Relaxed structures from a DFT study of Se on F's site in MgF2 (P42/mnm)

They can include metastable forms and reference structures, such as a clean host or a free molecule. Learned potentials proposed many of the starting structures, and made any amorphous part.

A periodic cell (F51Mg26Se, charge +3), relaxed in r2SCAN with forces of up to 0.21 eV/Å left:
78
Lattice="9.2388 0 -3.0447 0 4.6194 -9.1341 4.6194 9.2388 0" pbc="T T T"
Mg 6.791 6.937 -10.673
Mg 11.455 11.384 -10.688
F 10.2 12.89 -10.724
F 8.013 5.346 -10.619
F 9.999 8.297 -10.557
F 8.25 10.135 -10.626
F 10.435 6.153 -9.264
F 3.631 7.766 -9.311
Mg 4.653 9.439 -9.26
Mg 4.715 4.42 -9.18
Mg 9.08 4.464 -9.192
F 7.825 7.817 -9.205
F 12.452 12.254 -9.183
F 10.549 10.589 -9.125
F 5.965 10.794 -9.144
F 7.928 12.346 -9.146
F 5.779 6.171 -9.003
Mg 9.075 9.336 -9.016
Se 1.354 6.683 -8.033
F 8.207 5.477 -7.752
F 0.923 3.877 -7.689
F 3.683 5.236 -7.659
F 3.631 10.017 -7.66
F 5.652 3.705 -7.615
Mg 4.224 7.012 -7.638
Mg 7.057 7.005 -7.645
F 10.122 8.339 -7.635
F 5.563 8.416 -7.624
Mg 11.541 11.477 -7.592
Mg 6.918 11.623 -7.625
F 8.186 10.103 -7.517
F 12.912 10.124 -7.542
Mg 9.123 4.686 -6.271
F 5.787 6.194 -6.286
F 10.584 5.984 -6.178
F 3.252 3.16 -6.095
F 7.921 3.168 -6.074
Mg 4.654 4.473 -6.089
F 3.399 7.823 -6.093
F 7.885 7.767 -6.092
Mg 9.228 9.248 -6.056
F 10.581 10.672 -6.071
F 5.913 10.798 -6.141
Mg 4.612 9.412 -6.029
F 8.271 5.449 -4.682
F 3.68 5.536 -4.69
Mg 2.285 2.318 -4.613
Mg 6.904 2.303 -4.565
F 0.89 3.769 -4.637
F 5.644 3.815 -4.58
Mg 11.464 6.869 -4.636
Mg 2.366 7.012 -4.583
Mg 6.883 6.995 -4.596
F 10.153 8.31 -4.588
F 5.593 8.468 -4.572
F 8.253 10.1 -4.55
F 12.892 10.13 -4.513
F 10.365 3.092 -3.762
F 3.291 3.293 -3.194
F 5.904 1.442 -3.056
Mg 4.641 4.723 -3.131
Mg 8.999 4.705 -3.062
F 10.539 5.865 -3.117
F 5.972 6.147 -3.08
F 12.391 7.612 -3.067
F 7.878 7.777 -3.072
Mg 9.238 9.185 -3.082
F 1.417 1.531 -2.998
F 7.826 3.173 -3.015
F 3.252 7.828 -3.028
Mg 13.553 9.079 -3.041
Mg 4.65 9.291 -2.998
Mg 2.661 2.349 -1.699
F 5.609 3.872 -1.603
F 3.627 5.502 -1.625
F 3.7 0.774 -1.483
Mg 6.907 7.012 -1.539
F 5.574 8.492 -1.421

A periodic cell (F51Mg26Se, charge +5), relaxed in r2SCAN with forces of up to 0.22 eV/Å left:
78
Lattice="9.2388 0 -3.0447 0 4.6194 -9.1341 4.6194 9.2388 0" pbc="T T T"
F 8.883 5.975 -10.782
Mg 6.779 7.198 -10.707
Mg 11.396 11.376 -10.709
F 10.229 12.905 -10.716
F 10.12 8.154 -10.626
F 8.163 10.136 -10.457
F 12.422 12.298 -9.25
Mg 4.721 4.414 -9.188
F 7.887 7.822 -9.223
Mg 4.544 9.489 -9.22
Mg 9.25 4.212 -9.07
F 3.289 7.674 -9.118
F 10.527 10.623 -9.133
F 5.838 10.912 -9.117
F 7.883 12.396 -9.147
F 10.408 6.055 -8.954
F 5.806 6.23 -9.035
Mg 9.121 9.345 -8.971
F 8.222 5.382 -7.855
F 1.002 4.066 -7.748
F 3.631 5.281 -7.677
Se 1.401 6.499 -7.702
Mg 4.424 6.978 -7.67
Mg 7.164 6.976 -7.669
F 5.56 8.503 -7.678
F 3.543 10.029 -7.66
F 5.631 3.747 -7.611
F 10.156 8.358 -7.627
F 12.83 10.11 -7.638
Mg 11.503 11.508 -7.603
Mg 6.957 11.597 -7.629
F 8.191 10.111 -7.497
F 5.789 6.228 -6.35
Mg 9.112 4.709 -6.278
F 3.244 7.689 -6.281
F 10.561 6.012 -6.159
F 5.824 10.925 -6.155
F 3.212 3.198 -6.09
F 7.932 3.167 -6.099
Mg 4.653 4.473 -6.067
F 7.871 7.831 -6.122
Mg 4.57 9.449 -6.108
F 10.563 10.714 -6.071
Mg 9.251 9.267 -6.044
F 8.12 5.545 -4.87
F 3.707 5.567 -4.676
Mg 6.814 7.071 -4.656
F 5.501 8.474 -4.664
Mg 2.344 2.292 -4.58
Mg 6.925 2.326 -4.58
Mg 11.432 6.887 -4.624
F 10.182 8.344 -4.59
F 12.846 10.092 -4.583
F 0.976 3.722 -4.489
F 5.593 3.772 -4.537
Mg 2.398 7.033 -4.516
F 8.283 10.087 -4.505
F 3.282 3.252 -3.095
F 7.863 3.383 -3.072
Mg 4.583 4.733 -3.113
Mg 8.617 5.191 -3.099
F 10.426 5.862 -3.136
F 6.075 6.052 -3.096
F 7.997 7.594 -3.09
Mg 9.31 9.182 -3.076
Mg 4.585 9.337 -3.107
F 6.107 1.417 -2.955
F 1.385 1.51 -3.025
F 12.382 7.657 -3.036
F 3.274 7.83 -3.001
Mg 2.621 2.204 -1.672
F 3.562 5.519 -1.604
F 5.611 8.46 -1.642
F 3.763 0.735 -1.513
F 5.458 3.907 -1.513
Mg 6.879 7.021 -1.52
F 1.088 1.788 -0.419
Mg 4.445 8.97 -0.242

A periodic cell (F127Mg64Se, charge +5), relaxed in r2SCAN:
192
Lattice="-9.2388 -9.2388 0 9.2388 -9.2388 0 0 -9.2388 12.1788" pbc="T T T"
F -1.301 -15.094 0.006
Mg -0.482 -13.296 0.012
F -1.235 -10.939 0.008
Mg 4.615 -9.232 0.002
F 1.358 -7.835 0.006
F 3.233 -6.014 0.013
F 1.277 -3.048 0.014
F 7.804 -10.674 0.051
F 6.175 -7.82 0.068
F -5.916 -6.209 0.069
F -3.437 -7.714 0.203
F -0.326 -17.069 1.428
Se 1.438 -16.612 1.484
Mg -2.393 -15.968 1.532
F -3.706 -14.643 1.53
F 3.634 -13.035 1.496
F -5.537 -12.937 1.508
Mg -6.897 -11.593 1.51
Mg 2.305 -11.552 1.526
Mg 6.836 -11.601 1.503
F -3.667 -10.154 1.531
F 0.91 -10.198 1.526
F 5.517 -10.15 1.503
F -8.24 -9.74 1.473
F -5.634 -8.6 1.502
F -0.954 -8.458 1.493
F 3.71 -8.325 1.504
Mg -4.768 -6.947 1.519
Mg -2.013 -6.896 1.512
Mg 2.298 -6.921 1.507
F 0.892 -5.478 1.496
F -3.681 -5.421 1.509
F -1.008 -3.755 1.494
F 0.941 -14.952 1.583
Mg -2.337 -11.55 1.615
F -0.973 -12.976 1.771
F -3.442 -7.706 2.827
F 3.255 -15.447 2.875
F 7.806 -10.669 2.946
F -3.114 -17.087 2.961
F -1.302 -15.28 3.047
F 1.395 -12.509 3.026
F 5.955 -12.404 3.048
F -7.975 -12.275 2.994
F -6.051 -10.683 3.048
F 3.245 -10.698 3.036
Mg 4.613 -9.227 3.023
F 1.353 -7.817 3.003
F 3.224 -6.013 3.001
Mg -0.012 -4.573 3.01
Mg -4.652 -13.839 3.067
Mg 4.564 -13.693 3.108
F -3.286 -12.393 3.107
F -1.403 -10.656 3.088
Mg -4.604 -9.421 3.13
Mg 0.016 -9.265 3.052
F -1.395 -6.024 3.076
Mg -0.035 -18.751 3.277
F 1.178 -17.005 3.273
Mg -0.066 -13.758 3.283
F 3.683 -17.582 4.508
F -3.671 -14.758 4.528
F 5.448 -14.771 4.501
F 8.287 -12.916 4.497
F 5.55 -10.093 4.532
F -1.001 -8.339 4.5
F 3.702 -8.307 4.513
Mg 2.304 -6.909 4.515
F 0.938 -5.46 4.485
F -0.923 -17.637 4.564
Mg -2.314 -16.19 4.583
F 0.993 -14.739 4.588
F -5.566 -12.971 4.558
F 3.604 -13.008 4.605
Mg -6.918 -11.593 4.618
Mg -2.316 -11.53 4.647
Mg 2.291 -11.523 4.588
Mg 6.885 -11.525 4.568
F -3.668 -10.102 4.628
F 0.903 -10.143 4.553
Mg -2.34 -6.894 4.592
F 0.999 -19.376 4.69
Mg 2.418 -16.096 4.729
F -0.954 -12.936 4.721
F -1.386 -19.852 6.032
F -6.003 -15.261 6.039
F 5.963 -12.422 6.036
Mg -0.015 -9.211 6.047
F 1.363 -7.799 6.021
Mg -0.01 -4.607 5.977
F 1.375 -21.687 6.1
F -3.238 -17.053 6.085
F 1.402 -17.04 6.113
F 5.964 -17.028 6.07
F -1.349 -15.298 6.072
F 7.826 -15.239 6.06
Mg -4.606 -13.862 6.072
Mg 4.625 -13.835 6.136
F -3.254 -12.426 6.121
F 1.375 -12.439 6.096
F -5.99 -10.646 6.089
F -1.391 -10.612 6.124
F 3.235 -10.631 6.072
Mg 4.588 -9.197 6.051
Mg 0.006 -18.45 6.189
Mg 4.612 -18.468 6.151
F 3.284 -15.262 6.194
Mg 0.009 -13.861 6.194
F -0.989 -22.149 7.431
Mg -2.348 -20.745 7.539
F -3.696 -19.349 7.543
Mg -6.951 -16.14 7.514
F -8.35 -14.742 7.533
Mg 2.32 -20.78 7.612
F -5.565 -17.552 7.63
F 3.676 -17.578 7.642
Mg -2.314 -16.153 7.603
Mg 6.922 -16.158 7.6
F -3.695 -14.754 7.599
F 5.581 -14.727 7.628
F -5.549 -12.954 7.582
F 3.693 -12.946 7.629
Mg -2.305 -11.523 7.627
Mg 2.312 -11.528 7.595
F -3.686 -10.109 7.649
F 0.955 -10.078 7.576
F -0.91 -8.287 7.568
F 0.923 -19.379 7.659
F -0.934 -17.561 7.656
Mg 2.3 -16.171 7.696
F 0.927 -14.763 7.664
F -0.939 -12.951 7.657
Mg -0.111 -22.996 8.859
Mg 0.014 -9.186 9.03
F 1.378 -21.775 9.142
F -3.243 -21.672 9.08
F -1.394 -19.892 9.079
Mg -4.572 -18.523 9.057
F 6.021 -17.039 9.138
F -1.4 -15.26 9.146
F -6.028 -15.193 9.071
Mg 4.616 -13.86 9.13
Mg -4.603 -13.815 9.067
F -3.249 -12.425 9.143
F 1.374 -12.421 9.121
F 3.273 -10.657 9.129
F 3.227 -19.903 9.152
Mg -0.024 -18.469 9.16
Mg 4.614 -18.46 9.155
F -3.264 -17.056 9.152
F 1.356 -17.065 9.202
F -7.842 -16.949 9.164
F 3.244 -15.268 9.179
F 7.949 -15.281 9.154
Mg -0.006 -13.842 9.156
F -1.356 -10.613 9.162
F -0.928 -22.217 10.423
Mg -6.6 -16.265 10.492
F 3.603 -22.256 10.619
Mg -2.315 -20.795 10.552
Mg 2.286 -20.788 10.628
F -3.606 -19.381 10.633
F 8.31 -17.597 10.637
Mg -2.319 -16.148 10.61
Mg 6.933 -16.15 10.633
Mg 2.324 -11.585 10.599
Mg -2.336 -11.532 10.613
F 1.034 -10.06 10.558
F 0.884 -19.43 10.653
F 5.557 -19.343 10.678
F -5.458 -17.708 10.703
F -1.033 -17.664 10.743
F 3.714 -17.56 10.691
Mg 2.307 -16.154 10.684
F -3.786 -14.786 10.676
F 0.94 -14.704 10.682
F 5.581 -14.735 10.677
F -0.946 -12.926 10.665
F 3.725 -12.94 10.668
F 1.15 -25.948 11.8
Mg -0.076 -9.468 11.936
Mg 4.596 -22.948 12.095
F 5.968 -21.649 12.13
Mg -4.557 -18.702 12.133
F -1.391 -15.274 12.118
F 1.305 -21.829 12.171
F -3.101 -21.746 12.174
F 3.211 -19.954 12.168
F -6.016 -19.943 12.165
Mg 0.041 -18.541 12.176
Mg -0.007 -13.815 12.153
Mg 4.604 -13.849 12.16

A periodic cell (F51Mg26Se, charge +5), relaxed in r2SCAN with forces of up to 0.18 eV/Å left:
78
Lattice="9.2388 0 -3.0447 0 4.6194 -9.1341 4.6194 9.2388 0" pbc="T T T"
F 8.791 5.228 -11.384
F 10.093 12.877 -10.676
Mg 6.821 7.098 -10.616
F 8.493 10.019 -10.571
Mg 11.485 11.432 -10.566
F 3.307 8.162 -9.288
F 6.148 5.986 -9.153
F 7.937 7.801 -9.155
Mg 4.718 9.503 -9.177
Mg 4.787 4.54 -9.104
F 10.694 10.481 -9.055
F 6.241 10.614 -9.065
F 7.851 12.489 -9.051
F 12.292 12.462 -9.109
F 1.417 6.667 -8.988
Mg 9.152 4.347 -8.918
Mg 9.237 9.232 -8.93
Se 1.28 4.916 -8.454
F 3.786 5.508 -7.656
F 8.457 5.605 -7.664
Mg 7.019 6.923 -7.576
Mg 3.562 7.344 -7.649
F 5.347 8.198 -7.606
F 5.489 3.626 -7.536
F 10.191 8.288 -7.494
F 3.792 10.161 -7.539
F 8.488 10.162 -7.458
F 13.027 10.276 -7.52
Mg 7.103 11.419 -7.495
Mg 11.501 11.496 -7.525
F 5.387 12.577 -7.477
F 1.233 5.646 -6.699
F 7.792 3.425 -6.185
F 3.189 3.332 -6.083
Mg 9.264 4.72 -6.106
F 6.011 6.069 -6.109
F 10.718 6.065 -6.117
F 7.8 7.92 -6.055
Mg 4.656 4.636 -6.045
F 3.177 8.007 -5.955
Mg 9.271 9.213 -5.954
Mg 4.691 9.396 -5.955
F 6.178 10.588 -5.994
F 10.758 10.576 -5.871
F 12.465 8.122 -5.691
F 8.422 1.291 -4.705
Mg 7.007 2.652 -4.623
F 10.127 3.83 -4.597
F 3.764 5.714 -4.584
F 8.337 5.669 -4.604
Mg 2.436 2.37 -4.526
F 0.951 3.662 -4.468
F 5.534 3.819 -4.511
Mg 6.877 7.01 -4.546
F 8.454 10.219 -4.471
Mg 11.4 6.574 -4.425
F 10.203 8.292 -4.392
F 5.445 8.351 -4.449
Mg 2.531 7.18 -4.303
Mg 11.93 9.188 -4.015
F 3.304 3.386 -3.087
Mg 9.092 4.692 -3.149
Mg 4.659 4.776 -3.051
F 6.242 1.265 -3.014
F 1.621 1.443 -2.961
F 7.854 3.253 -2.953
F 6.118 6.074 -2.961
F 12.287 7.651 -3.01
Mg 4.773 9.465 -2.985
F 10.652 5.741 -2.863
F 7.758 7.922 -2.95
Mg 9.087 9.308 -2.889
Mg 2.422 2.588 -1.596
F 3.822 5.7 -1.56
F 5.535 3.839 -1.516
Mg 7.129 6.828 -1.466
F 3.721 1.033 -1.322
F 5.504 8.706 -1.026

A periodic cell (F51Mg26Se, charge +5), relaxed in r2SCAN with forces of up to 0.31 eV/Å left:
78
Lattice="9.2388 0 -3.0447 0 4.6194 -9.1341 4.6194 9.2388 0" pbc="T T T"
F 10.412 13.086 -10.968
F 10.228 8.475 -10.755
F 8.158 5.495 -10.736
Mg 6.982 7.138 -10.66
F 8.268 10.035 -10.67
Mg 11.584 11.331 -10.716
Mg 5.187 4.548 -9.289
Se 2.129 4.746 -9.26
F 10.635 6.08 -9.301
F 7.998 12.403 -9.272
F 12.453 12.464 -9.293
Mg 9.173 4.709 -9.211
F 5.986 6.231 -9.195
F 1.353 6.389 -9.25
F 7.963 7.837 -9.163
Mg 9.32 9.224 -9.166
F 5.994 10.8 -9.236
F 10.556 10.758 -9.185
Mg 4.774 9.289 -9.083
F 3.479 7.798 -8.96
F 3.424 5.419 -7.957
F 1.151 3.898 -7.906
F 8.231 5.53 -7.724
F 10.299 8.351 -7.67
F 8.386 10.051 -7.664
Mg 11.588 11.54 -7.68
F 5.626 3.802 -7.641
Mg 7.012 7.043 -7.628
F 5.77 8.553 -7.581
F 3.709 10.001 -7.582
F 12.958 10.148 -7.609
Mg 7 11.288 -7.64
Mg 2.397 7.263 -7.45
F 3.287 3.258 -6.38
F 7.875 3.21 -6.206
Mg 9.098 4.689 -6.198
F 10.502 6.027 -6.153
F 5.89 6.177 -6.195
Mg 9.345 9.225 -6.157
Mg 4.692 4.632 -6.134
F 7.973 7.816 -6.07
F 10.634 10.691 -6.147
F 5.964 10.804 -6.118
F 3.421 7.77 -5.952
Mg 4.728 9.272 -6.037
Mg 2.427 2.537 -4.814
Mg 6.939 2.443 -4.711
F 0.936 3.793 -4.662
F 10.041 3.799 -4.679
F 3.582 5.349 -4.657
Mg 6.887 6.991 -4.657
F 8.257 10.176 -4.689
F 5.542 3.749 -4.635
F 8.164 5.506 -4.62
Mg 11.435 6.739 -4.632
Mg 2.279 6.819 -4.592
F 12.805 10.074 -4.633
F 10.386 8.489 -4.486
F 5.651 8.533 -4.439
F 3.268 3.058 -3.15
Mg 4.638 4.621 -3.163
F 5.852 6.124 -3.162
F 12.546 7.504 -3.157
Mg 9.066 9.293 -3.193
F 5.98 1.452 -3.079
F 7.845 3.185 -3.13
Mg 9.114 4.649 -3.122
F 10.529 5.995 -3.094
F 7.888 7.779 -3.056
Mg 4.351 9.09 -3.083
Mg 11.953 9.272 -3.109
F 3.262 7.564 -3.005
Mg 6.937 6.712 -1.723
F 5.573 3.866 -1.582
F 3.44 5.134 -1.551
F 5.755 8.516 -1.61
F 3.596 0.795 -1.427
Mg 2.565 3.327 -1.444

A periodic cell (F51Mg26Se, charge +4, atomic moments summing to 0.8 μB), relaxed in r2SCAN with forces of up to 0.25 eV/Å left:
78
Lattice="9.2388 0 -3.0447 0 4.6194 -9.1341 4.6194 9.2388 0" pbc="T T T"
F 10.219 12.942 -10.698
F 8.289 5.466 -10.613
Mg 6.841 6.946 -10.637
F 10.149 8.159 -10.595
F 8.303 10.068 -10.627
Mg 11.424 11.392 -10.64
Mg 4.695 4.437 -9.193
F 7.897 7.775 -9.169
Mg 4.667 9.519 -9.162
F 12.429 12.249 -9.159
Mg 9.105 4.371 -9.094
F 10.404 6.097 -9.102
F 10.551 10.587 -9.087
F 6 10.821 -9.107
F 7.95 12.355 -9.124
F 3.09 7.524 -8.97
Mg 9.11 9.324 -9.001
F 5.792 6.165 -8.911
Se 1.701 6.583 -7.7
F 5.588 3.729 -7.597
F 1.021 3.942 -7.637
F 3.557 5.295 -7.599
F 8.303 5.382 -7.635
Mg 7.24 6.94 -7.579
F 10.172 8.312 -7.623
F 5.586 8.45 -7.64
F 3.597 9.984 -7.605
Mg 6.981 11.603 -7.593
Mg 4.504 6.928 -7.535
F 8.229 10.088 -7.499
F 12.869 10.07 -7.519
Mg 11.519 11.479 -7.547
F 5.827 6.16 -6.277
F 7.88 3.141 -6.063
F 3.278 3.163 -6.072
Mg 9.273 4.527 -6.087
F 10.62 5.993 -6.136
F 3.394 7.723 -6.128
F 5.922 10.789 -6.143
Mg 4.714 4.413 -5.98
F 7.885 7.807 -6.034
Mg 9.269 9.231 -6.022
Mg 4.604 9.419 -5.993
F 10.591 10.667 -6.022
F 8.213 5.493 -4.686
Mg 2.327 2.279 -4.606
F 0.951 3.702 -4.589
F 3.73 5.524 -4.631
Mg 11.442 6.838 -4.552
F 5.537 8.391 -4.577
F 8.37 0.897 -4.45
Mg 6.957 2.269 -4.52
F 10.174 3.623 -4.459
F 5.664 3.761 -4.466
Mg 6.907 6.988 -4.53
F 10.178 8.315 -4.532
F 8.293 10.105 -4.541
Mg 2.436 7.008 -4.434
F 3.302 3.243 -3.161
F 1.407 1.436 -3.051
Mg 9.034 4.696 -3.149
Mg 9.236 9.232 -3.051
F 5.989 1.407 -2.989
F 7.879 3.16 -2.962
Mg 4.638 4.666 -3.037
F 10.524 5.908 -3.03
F 5.992 6.086 -3.001
F 12.435 7.566 -2.994
F 7.879 7.81 -3.025
Mg 13.616 8.995 -3.036
Mg 4.657 9.253 -2.976
F 3.295 7.804 -2.903
Mg 2.446 2.384 -1.73
F 3.59 5.424 -1.524
Mg 6.963 6.981 -1.517
F 3.682 0.883 -1.44
F 5.457 3.737 -1.406
F 5.622 8.461 -1.404

A periodic cell (F51Mg26Se, charge +4, atomic moments summing to 0.8 μB), relaxed in r2SCAN with forces of up to 0.45 eV/Å left:
78
Lattice="9.2388 0 -3.0447 0 4.6194 -9.1341 4.6194 9.2388 0" pbc="T T T"
Mg 13.729 13.653 -12.075
F 10.36 12.9 -10.861
F 8.259 5.394 -10.635
Mg 7.184 6.96 -10.624
F 10.101 8.5 -10.633
F 8.185 10.141 -10.55
Mg 11.594 11.416 -10.649
Mg 4.943 4.214 -9.26
F 5.79 6.085 -9.273
F 10.663 6.059 -9.191
Mg 9.286 4.578 -9.12
F 3.432 7.609 -9.056
F 7.898 7.805 -9.082
Mg 9.205 9.311 -9.052
F 5.945 10.843 -9.149
F 10.499 10.815 -9.104
F 12.489 12.392 -9.127
F 7.932 12.467 -9.061
Mg 4.686 9.401 -9.035
F 1.289 6.078 -8.779
F 8.22 5.485 -7.702
F 0.957 3.717 -7.59
Mg 6.942 6.976 -7.577
F 5.622 8.415 -7.618
F 10.226 8.366 -7.629
F 12.848 10.033 -7.616
F 8.28 10.126 -7.553
Mg 11.585 11.519 -7.58
Mg 6.957 11.556 -7.586
F 5.618 3.831 -7.534
Mg 2.259 7.261 -7.473
F 3.626 9.978 -7.526
Mg 9.119 4.682 -6.19
F 3.323 3.297 -6.149
F 10.566 5.96 -6.079
F 5.952 6.076 -6.103
F 7.9 7.783 -6.057
Mg 9.261 9.225 -6.102
F 6.035 10.713 -6.056
F 10.595 10.709 -6.05
F 7.925 3.134 -6.036
F 3.375 7.73 -6.021
Mg 4.715 9.236 -6.036
Mg 4.798 4.532 -5.92
Mg 2.449 2.416 -4.64
F 3.681 5.433 -4.574
F 8.271 5.433 -4.583
Mg 11.49 6.795 -4.562
Mg 6.929 6.936 -4.562
F 10.278 8.345 -4.638
Mg 6.903 2.284 -4.531
F 10.218 3.558 -4.531
F 0.991 3.776 -4.53
Mg 2.282 6.855 -4.548
F 5.587 8.367 -4.503
F 12.869 10.026 -4.503
F 8.352 10.133 -4.533
F 5.645 3.767 -4.39
F 1.204 1.489 -3.307
Mg 9.306 9.076 -3.169
F 7.968 3.132 -3.066
F 10.572 5.961 -3.051
F 12.55 7.577 -3.078
F 7.946 7.717 -3.063
Mg 4.427 9.077 -3.107
F 3.418 3.085 -2.953
Mg 4.625 4.792 -3.015
F 5.963 6.17 -2.971
F 3.273 7.602 -2.995
Mg 9.067 4.769 -2.944
F 5.849 1.543 -2.838
F 3.736 0.561 -1.515
Se 1.467 1.84 -1.504
Mg 4.429 2.297 -1.469
F 5.622 3.78 -1.455
Mg 6.967 7.035 -1.493
F 5.719 8.701 -1.511
F 3.628 5.354 -1.448

A periodic cell (F51Mg26Se, atomic moments summing to 0.6 μB), relaxed in r2SCAN with forces of up to 0.22 eV/Å left:
78
Lattice="9.2388 0 -3.0447 0 4.6194 -9.1341 4.6194 9.2388 0" pbc="T T T"
Mg 6.899 6.911 -10.655
F 8.109 5.359 -10.63
F 10.221 8.438 -10.599
F 8.309 10.14 -10.647
Mg 11.438 11.454 -10.588
F 10.107 12.932 -10.633
Mg 9.229 4.632 -9.162
F 7.85 7.815 -9.155
Mg 4.626 4.673 -9.127
Se 1.297 5.941 -9.124
F 5.991 6.074 -9.114
F 10.662 6.062 -9.077
F 3.337 7.952 -9.137
Mg 9.204 9.234 -9.11
Mg 4.68 9.309 -9.126
F 10.584 10.629 -9.053
F 6.065 10.65 -9.14
F 12.419 12.425 -9.117
F 7.799 12.545 -9.137
F 5.532 3.736 -7.613
F 8.295 5.518 -7.632
F 3.817 5.641 -7.561
Mg 6.93 6.947 -7.608
Mg 11.543 6.941 -7.571
F 10.132 8.338 -7.597
F 5.553 8.371 -7.583
F 3.694 10.133 -7.57
F 8.303 10.161 -7.612
F 12.969 10.183 -7.57
Mg 6.933 11.58 -7.623
Mg 11.545 11.56 -7.588
F 5.359 12.76 -7.587
Mg 2.509 7.146 -7.463
F 7.854 3.193 -6.058
F 3.217 3.28 -6.134
Mg 4.655 4.647 -6.082
Mg 9.204 4.615 -6.122
F 6.05 6.045 -6.075
F 10.587 6.004 -6.134
F 7.851 7.852 -6.097
Mg 9.233 9.254 -6.092
F 6.07 10.644 -6.104
F 10.59 10.674 -6.1
Mg 4.676 9.304 -6.04
F 3.29 7.931 -5.934
Mg 2.322 2.34 -4.627
Mg 6.907 2.284 -4.571
F 0.897 3.718 -4.599
F 5.583 3.744 -4.58
F 10.227 3.819 -4.628
F 8.315 5.517 -4.572
F 3.755 5.583 -4.577
Mg 11.443 6.828 -4.601
Mg 6.959 6.96 -4.569
F 10.114 8.305 -4.576
F 12.739 9.978 -4.593
F 8.344 10.173 -4.579
F 5.57 8.364 -4.532
F 3.307 3.314 -3.212
F 5.993 1.415 -3.056
F 1.445 1.456 -3.112
Mg 4.688 4.692 -3.074
F 6.083 6.028 -3.062
Mg 9.246 9.238 -3.055
F 7.886 3.15 -3.043
Mg 9.218 4.587 -3.047
F 10.543 5.972 -3.032
F 12.249 7.616 -3.03
F 3.186 7.812 -3.018
F 7.833 7.876 -3.027
Mg 13.515 8.91 -3.044
Mg 4.632 9.254 -3.011
Mg 2.518 2.53 -1.685
F 3.817 1.014 -1.568
F 5.561 3.749 -1.548
F 3.704 5.516 -1.549
Mg 6.942 6.947 -1.53
F 5.373 8.137 -1.544

A periodic cell (F51Mg26Se, charge +4, net moment 1 μB), relaxed in HSE06 with forces of up to 0.17 eV/Å left:
78
Lattice="9.2388 0 -3.0447 0 4.6194 -9.1341 4.6194 9.2388 0" pbc="T T T"
F 10.148 12.968 -10.779
F 8.358 5.479 -10.714
Mg 6.873 6.851 -10.695
F 8.232 10.105 -10.738
Mg 11.432 11.567 -10.737
F 10.252 8.399 -10.492
Mg 4.663 4.543 -9.281
Mg 9.148 4.491 -9.177
F 5.955 5.971 -9.166
F 7.827 7.706 -9.172
Mg 4.667 9.277 -9.165
F 10.455 10.69 -9.154
F 12.402 12.348 -9.213
F 7.904 12.417 -9.194
F 3.079 7.581 -9.128
Mg 11.563 9.18 -9.081
Mg 8.806 9.3 -9.134
F 5.992 10.695 -9.144
Se 2.124 6.642 -7.783
F 10.296 8.372 -7.828
F 12.808 10.011 -7.814
F 5.501 3.797 -7.653
F 0.991 3.865 -7.714
F 8.306 5.42 -7.676
F 3.495 5.51 -7.7
F 5.555 8.294 -7.726
Mg 6.956 11.635 -7.675
Mg 6.93 6.814 -7.65
F 8.254 10.134 -7.552
Mg 11.517 11.686 -7.573
F 3.508 9.882 -7.465
F 3.265 3.275 -6.182
F 7.846 7.808 -6.18
F 10.657 10.623 -6.16
F 5.987 10.759 -6.2
F 7.897 3.139 -6.1
Mg 9.248 4.545 -6.135
F 1.472 5.972 -6.141
F 5.953 6.049 -6.122
F 10.607 5.962 -6.11
Mg 5.035 9.143 -6.106
Mg 9.252 9.217 -6.096
Mg 4.751 4.523 -5.999
F 3.45 7.688 -5.927
Mg 2.354 2.348 -4.7
F 0.942 3.731 -4.653
F 8.306 5.462 -4.664
Mg 6.961 2.245 -4.563
F 3.755 5.419 -4.574
Mg 11.48 6.825 -4.578
Mg 6.972 6.89 -4.597
F 10.161 8.294 -4.618
F 8.296 10.133 -4.641
F 12.994 10.123 -4.555
F 10.165 3.603 -4.524
F 5.654 3.686 -4.534
F 5.636 8.356 -4.507
Mg 2.43 6.76 -4.431
F 1.335 1.457 -3.197
F 3.297 3.214 -3.2
F 5.998 1.356 -3.081
Mg 9.127 4.63 -3.135
F 5.991 6.051 -3.057
F 12.47 7.617 -3.064
F 7.874 7.796 -3.091
Mg 13.666 9.053 -3.093
Mg 4.632 9.227 -3.053
Mg 9.191 9.236 -3.138
F 7.905 3.127 -3.006
Mg 4.703 4.589 -3.035
F 10.582 5.927 -3.034
F 3.251 7.788 -3.004
Mg 2.36 2.351 -1.834
Mg 6.903 6.985 -1.588
F 3.584 0.878 -1.534
F 5.502 3.659 -1.491
F 3.63 5.384 -1.507
F 5.604 8.464 -1.478
